1. LaCo2SnSi (space group I4mm, No. 107), same cell size and shape as LaCo2SiGe: HSE06 lowest optical phonon at the zone centre (negative if imaginary) 155.6 cm⁻¹
2. BaPdSn (space group P63/mmc): r2SCAN lowest optical phonon at the zone centre (negative if imaginary) 45.98 cm⁻¹
3. BaAuGaSn2 (space group I4mm, No. 107): r²SCAN+SOC volume 26 Å³ per atom
4. Zn2SnSiP4 (space group I-4, No. 82): LDA (remark: doubtful: it includes the strain energy of another functional's geometry) energy of formation -0.2 eV per atom
5. alpha-carbon monoxide (space group P213, No. 198): HSE06+D3 (remark: without LO-TO splitting) top optical phonon 2235 cm⁻¹ [expt.: highest zone-centre phonon 2139 cm⁻¹ (Raman scattering)]
6. SrAuAg (space group P-6m2, No. 187): rSCAN density of states within about 0.2 eV of the Fermi level 0.328 states/eV per atom, mean Fermi velocity 7.679 10⁵ m/s
7. Pb3ZnSTe3 (space group R3m): PBEsol calculated smallest direct gap 1.031 eV
8. LiZn2AlSe4 (space group I-4, No. 82): PBEsol (remark: without LO-TO splitting) top optical phonon 384 cm⁻¹
9. Rb2CuAgZn2Se4 (space group C2/m, No. 12), under uniaxial strain of -1.6% in the [100] direction: DD-r²SCANH calculated band gap 3.3 eV
10. Ba4Cd2Bi3As (space group Cm, No. 8): r2SCAN (remark: doubtful: the gap is so narrow that the bands may be inverted) hole mass (harmonic mean over directions) 0.198 m_e
11. zinc germanium arsenide (ZnGeAs2) (space group Pna21, No. 33): optB88-vdW calculated band gap 0.1 eV [expt.: ZnGeAs2 (chalcopyrite, I-42d): band gap 1.15 eV (at Γ)]
12. TaNi5 (space group Cmmm, No. 65), under biaxial strain of -1.5% in the (001) plane: EAM (force field) lowest optical phonon at the zone centre (negative if imaginary) 144.3 cm⁻¹
13. Na2GeN2 (space group I4/mmm, No. 139), under biaxial strain of -1.5% in the (100) plane: HSEsol (remark: without LO-TO splitting) top optical phonon 1028 cm⁻¹
14. gadolinium pyrosilicate (Gd2Si2O7) (space group C2/m, No. 12), under an applied pressure of 10 GPa: HSE06 volume 13 Å³ per atom [expt.: Gd2Si2O7 (P-1) at ambient pressure: volume 12.29 Å³/atom (diffraction)]
15. Ti2SiPTe2 (space group P-4m2, No. 115), same cell size and shape as Hf2SiPTe2: r²SCAN-L density of states within about 0.2 eV of the Fermi level 0.330 states/eV per atom
16. 3R-molybdenum diselenide, under biaxial strain of +2.4% in the (0001) plane: vdW-DF-cx energy relative to the unstrained cell 15.28 meV/atom, mean in-plane stress, positive in tension 4.812 GPa